Calculated properties

We ran DFT (PBEsol) on Si6C5Ge (Cm) and found that its mean atomic volume is 12 Å³ per atom.
We ran rev-vdW-DF2 on Pb7SnS2Se6 (Pm) and found that its mean atomic volume is 29 Å³ per atom.
We ran DFT (PBE) on Cu3Pt9VTa3 (P-6m2) and found that its mean atomic volume is 15 Å³ per atom.
We ran DFT (PBE) on BaH2 (Pnma) and found that its mean atomic volume is 19 Å³ per atom. In experiments on BaH2 (Pnma), the volume is 18.54 Å³/atom (diffraction).
We ran PET-MAD-S 1.6 (machine-learned potential) on PtCs2C2 (P-3m1) and found that its mean atomic volume is 29 Å³ per atom. Experiment gives PtCs2C2 (P-3m1) a volume of 28.71 Å³/atom (diffraction).
We ran MACE-MPA-0 (machine-learned potential) on ordered Si2.5Ge0.5C2 (P3m1) (8 GPa) and found that its mean atomic volume is 12 Å³ per atom.
We ran MACE-MPA-0 (machine-learned potential) on GST124 (R-3m) and found that its mean atomic volume is 30 Å³ per atom.
We ran PBE+D3 on InBNP (P3m1) (-2.4% biaxial strain in the (0001) plane) and found that its mean atomic volume is 13 Å³ per atom.
We ran DFT (r2SCAN) on fcc Fe (Fm-3m) (remark: not the ground state; doubtful) and found that its mean atomic volume is 12 Å³ per atom. Measurements on it find a volume of 11.89 Å³/atom (diffraction).
We ran DFT (PBEsol) on α-cristobalite silica (remark: doubtful) and found that its mean atomic volume is 15 Å³ per atom. Measurements on it find a volume of 14.36 Å³/atom (301 K, diffraction).
When CdZnSSe (Pm) (uniaxial strain ε = +1% along [010]) is calculated with PET-OMAD-S+D3(BJ) (machine-learned potential), the mean atomic volume is 23 Å³ per atom.
When gallium(II) sulfide (P-6m2) (under biaxial strain of +3% in the (0001) plane) is calculated with PBE+D3(BJ), the mean atomic volume is 22 Å³ per atom. When unstrained GaS (P63/mmc) is measured, the volume is 21.57 Å³/atom (diffraction).
We ran DFT (PBEsol) on zinc blende cobalt mononitride and found that its mean atomic volume is 9 Å³ per atom.
When InPd2La (P63/mmc) is calculated with MS2, the mean atomic volume is 22 Å³ per atom. Experiment gives InPd2La (P63/mmc) a volume of 21.84 Å³/atom (293 K, diffraction).
When PZT 50/50 (P4mm) is calculated with DFT (PBEsol), the mean atomic volume is 13 Å³ per atom.
When zirconium germanate (I-4m2) (under biaxial strain of +1.5% in the (110) plane) is calculated with SevenNet-0 (machine-learned potential), the mean atomic volume is 13 Å³ per atom. Measurements on unstrained ZrGeO4 (I41/a) find a volume of 10.41 Å³/atom (diffraction).
We ran DFT (PBE) on wurtzite gallium nitride (P63mc) and found that its mean atomic volume is 12 Å³ per atom. In experiments on GaN (P63mc), the volume is 11.52 Å³/atom (diffraction).
We ran DFT (PBEsol) on SrSnNb2O6 (P4/mmm) and found that its mean atomic volume is 13 Å³ per atom.
We ran PBE+D3(BJ) on ordered Zn0.25Cd0.75Se (I-42m) (uniaxial strain ε = -2.4% along [110]) and found that its mean atomic volume is 23 Å³ per atom.
When MgCrO4 (Cmcm) (+1% uniaxial strain along [001]) is calculated with DFT (PBEsol), the mean atomic volume is 12 Å³ per atom. In experiments on unstrained MgCrO4 (Cmcm), the volume is 11.78 Å³/atom (diffraction).
We ran DFT (PBEsol) on ordered GaAs0.2Sb0.8 (I-4) and found that its mean atomic volume is 27 Å³ per atom.
When KH3F4 (R-3c) (uniaxial strain ε = +4.5% along [1-100]) is calculated with PET-MAD-S 1.6 (machine-learned potential) (remark: doubtful: it relaxed to a cell whose proportions differ from the given one's by over 8%), the mean atomic volume is 12 Å³ per atom. Experimentally, unstrained KH3F4 (R-3c) has a volume of 11.86 Å³/atom (diffraction).
We ran SevenNet-0 (machine-learned potential) on Zn3HgTe4 (P-43m) (at 2 GPa) and found that its mean atomic volume is 30 Å³ per atom.
We ran PET-OMat-S (machine-learned potential) on manganese selenide (R-3m) (under biaxial strain of -0.75% in the (0001) plane) and found that its mean atomic volume is 20 Å³ per atom. Measurements on unstrained MnSe (P63mc) find a volume of 24.70 Å³/atom (diffraction).
We ran MACE-MPA-0 (machine-learned potential) on ordered In0.5Ga0.5Sb (Cm) (P1 atomic arrangement) and found that its mean atomic volume is 33 Å³ per atom.
When FeScBi2O6 (R3) (under biaxial strain of +1% in the (11-20) plane) is calculated with DFT (PBEsol), the mean atomic volume is 13 Å³ per atom.
We ran SevenNet-l3i5 (machine-learned potential) on PbSi5N8 (R-3m) (under biaxial strain of -0.75% in the (0001) plane) and found that its mean atomic volume is 10 Å³ per atom.
We ran DFT (r2SCAN) on Ga2InPAs2 (Imm2) and found that its mean atomic volume is 24 Å³ per atom.
We ran DFT (LDA) on ordered GaSe0.25S0.75 (P3m1) and found that its mean atomic volume is 21 Å³ per atom.
When Zn3S2Se (Imm2) (under biaxial strain of -2% in the (010) plane) is calculated with revPBE, the mean atomic volume is 21 Å³ per atom.
When La2ZnP2Te (P-6m2) (under biaxial strain of +0.75% in the (0001) plane) is calculated with DFT (PBE), the mean atomic volume is 34 Å³ per atom.
We ran DFT (PBE) on IGZO (R3m) (under biaxial strain of +2% in the (0001) plane) and found that its mean atomic volume is 12 Å³ per atom.